Computed values

DFT-PBEsol predicts that ReRh2 (space group Cmcm) has a DOS near EF (about ±0.2 eV) of 0.629 states/eV per atom.
DFT-r2SCAN predicts that Cd2HgZnTe4 (cadmium mercury zinc telluride) (space group Pm) has a formation enthalpy of -0.46 eV atom⁻¹.
DFT-PBEsol predicts that Ba4Zn3CdSn4 intermetallic (space group Imm2) has a K0 of 39 GPa.
LAK predicts that AlB2-type MgB2 (space group P6/mmm) has an atomic volume of 9.5 A^3/atom. In the lab, MgB2 (P6/mmm) shows a volume of 9.68 Å³/atom (diffraction).
DFT-PBEsol gives YZrSb (space group P4/nmm) a resistivity–mean free path product in the basal plane of 11.16 10⁻¹⁶ Ω m², a ρ0λ along c of 35.73 10⁻¹⁶ Ω m² and a Hill-averaged Poisson ratio of 0.310.
DFT-PBEsol gives B1 MgSe (-3% uniaxial strain along [111]) (remark: without LO-TO splitting) a highest Γ-point phonon frequency of 199 cm⁻¹.
OFR2 predicts that Mg3NbSbO8 (space group R3m) has a theoretical band gap of 2.03 eV.
DFT-HSE06 predicts that Cs5F4Br (space group C2/m) has a theoretical band gap of 5.39 eV.
DFT-PBEsol gives K2CdSnS4 (potassium cadmium tin sulfide) (space group I-4) a mh* (harmonic average over directions) of 0.786 m0.
DFT-r2SCAN gives Sr2AuAs (space group R-3m) a lowest ω_opt(Γ) (< 0 if imaginary) of 60.52 cm⁻¹.
DFT-r2SCAN gives AuAlS2 (gold aluminum sulfide) (space group I-42d) a lowest ω_opt(Γ) (< 0 if imaginary) of -50.48 cm⁻¹.
PET-OMAD-S (machine-learned potential) predicts that ZrTiMo (space group P3m1) has a K0 of 128 GPa.